DFT results

Task: estimate the PBE+SOC result for WSiC2 [R3m, no. 160] (uniaxial strain ε = +2.25% along [0001]).
Answer: near-Fermi-level density of states (DOS, window half-width ≈ 0.2 eV) 0.379 states/eV per atom and mean Fermi speed 3.379 10⁵ m/s

Task: estimate the rSCAN result for ZrWGe2Si2 [C2, no. 5] (with the lattice vectors of TiWGe2Si2).
Answer: near-Fermi-level density of states (DOS, window half-width ≈ 0.2 eV) 0.253 states/eV per atom

Q: What does RPBE give for PtNi3Si4 [Pm, no. 6]?
A: The near-Fermi-level density of states (DOS, window half-width ≈ 0.2 eV) is 0.269 states/eV per atom.

Task: estimate the PBEsol+SOC result for a freestanding sheet of ordered NbMoS2.5Se1.5.
Answer: near-Fermi-level density of states (DOS, window half-width ≈ 0.2 eV) 0.555 states/eV per atom

Task: estimate the r²SCAN+rVV10 result for InBNP [Pmm2].
Answer: near-Fermi-level density of states (DOS, window half-width ≈ 0.2 eV) 0.217 states/eV per atom

Q: What does vdW-DF-cx give for LaYC2I2 [Cm, no. 8]?
A: The near-Fermi-level density of states (DOS, window half-width ≈ 0.2 eV) is 0.295 states/eV per atom.

Task: estimate the DFT (PBE) result for MoSnS4 [Cmmm, no. 65].
Answer: near-Fermi-level density of states (DOS, window half-width ≈ 0.2 eV) 0.509 states/eV per atom

Q: What does RPBE give for AuIn2Sn2 [Aea2, no. 41] (ε_biax = +4.5% in the (001) plane, all other strains zero) (remark: doubtful)?
A: The near-Fermi-level density of states (DOS, window half-width ≈ 0.2 eV) is 0.485 states/eV per atom.

Task: estimate the DFT-LDA result for RuWCrN3 [P3m1, no. 156].
Answer: near-Fermi-level density of states (DOS, window half-width ≈ 0.2 eV) 0.577 states/eV per atom

Q: What does AM05 give for Mn3Fe3Sn2 [P-6m2, no. 187] (-1.5% equibiaxial strain in (0001))?
A: The near-Fermi-level density of states (DOS, window half-width ≈ 0.2 eV) is 0.962 states/eV per atom, the spin polarization ratio near the Fermi energy is 9.51 % and the maximum site-projected spin moment is 2.048 μ_B.

Q: What does rSCAN give for Ti4CN [I-4m2, no. 119] (+1% equibiaxial strain in (001))?
A: The near-Fermi-level density of states (DOS, window half-width ≈ 0.2 eV) is 0.506 states/eV per atom, the energy relative to the unstrained structure is 3.523 meV/atom and the mean biaxial stress (tension positive) is 4.350 GPa.

Q: What does DFT-LDA give for Ag3Pt3Si2 [Pmmm, no. 47]?
A: The near-Fermi-level density of states (DOS, window half-width ≈ 0.2 eV) is 0.523 states/eV per atom.

Task: estimate the PBE+D3(BJ) result for AlGaSe2Te [R3m, no. 160].
Answer: near-Fermi-level density of states (DOS, window half-width ≈ 0.2 eV) 0.249 states/eV per atom

Task: estimate the DFT (PBEsol) result for RuIr [P-6m2, no. 187].
Answer: near-Fermi-level density of states (DOS, window half-width ≈ 0.2 eV) 0.911 states/eV per atom and mean Fermi speed 5.312 10⁵ m/s

Task: estimate the DFT (PBEsol) result for L12 Fe3Pt [Pm-3m, no. 221] (-1.2% equibiaxial strain in (001)).
Answer: near-Fermi-level density of states (DOS, window half-width ≈ 0.2 eV) 1.153 states/eV per atom, mean Fermi speed 3.135 10⁵ m/s, spin polarization ratio near the Fermi energy -40.09 %, maximum site-projected spin moment 2.598 μ_B, energy relative to the unstrained structure 1.603 meV/atom and mean biaxial stress (tension positive) -1.573 GPa
In the lab, unstrained Fe3Pt (Pm-3m) shows an ordered moment of 2.7 μB (for Fe).

Task: estimate the DFT (PBEsol) result for HfNb3N4 [P-6m2, no. 187].
Answer: near-Fermi-level density of states (DOS, window half-width ≈ 0.2 eV) 0.183 states/eV per atom

Task: estimate the DFT (PBEsol) result for LuFeBC [P4mm, no. 99] (with the lattice vectors of ScFeBC).
Answer: near-Fermi-level density of states (DOS, window half-width ≈ 0.2 eV) 0.561 states/eV per atom, spin polarization ratio near the Fermi energy -46.76 % and maximum site-projected spin moment 1.302 μ_B

Q: What does DFT (PBE) give for PdTeSe [C2/m, no. 12] (uniaxial strain ε = +1.5% along [010])?
A: The near-Fermi-level density of states (DOS, window half-width ≈ 0.2 eV) is 0.458 states/eV per atom, the energy relative to the unstrained structure is 1.192 meV/atom and the applied uniaxial stress (σ > 0 for tension) is 1.134 GPa.

Task: estimate the DFT (PBE) result for MnNiP [P-62m, no. 189].
Answer: near-Fermi-level density of states (DOS, window half-width ≈ 0.2 eV) 0.644 states/eV per atom, spin polarization ratio near the Fermi energy -55.16 % and maximum site-projected spin moment 2.434 μ_B

Task: estimate the optB86b-vdW result for a freestanding sheet of HfSnSe4 (+2% uniaxial strain along the shortest lattice vector, other dimensions fixed).
Answer: near-Fermi-level density of states (DOS, window half-width ≈ 0.2 eV) 0.213 states/eV per atom

Task: estimate the DFT (PBE) result for CuCoNi2Al4 [Pmmm, no. 47] (uniaxial strain ε = -2% along [010]).
Answer: near-Fermi-level density of states (DOS, window half-width ≈ 0.2 eV) 0.476 states/eV per atom

Q: What does DFT (PBEsol) give for HfSi3C2Ge2 [Cmm2, no. 35]?
A: The near-Fermi-level density of states (DOS, window half-width ≈ 0.2 eV) is 0.264 states/eV per atom.

Task: estimate the DFT (PBE) result for NbTiCSi [P4/mmm, no. 123].
Answer: near-Fermi-level density of states (DOS, window half-width ≈ 0.2 eV) 0.451 states/eV per atom and mean Fermi speed 4.798 10⁵ m/s

Task: estimate the PBE+D3(BJ) result for WNbS3Se [P3m1, no. 156] (with the lattice vectors of WVS3Se).
Answer: near-Fermi-level density of states (DOS, window half-width ≈ 0.2 eV) 0.483 states/eV per atom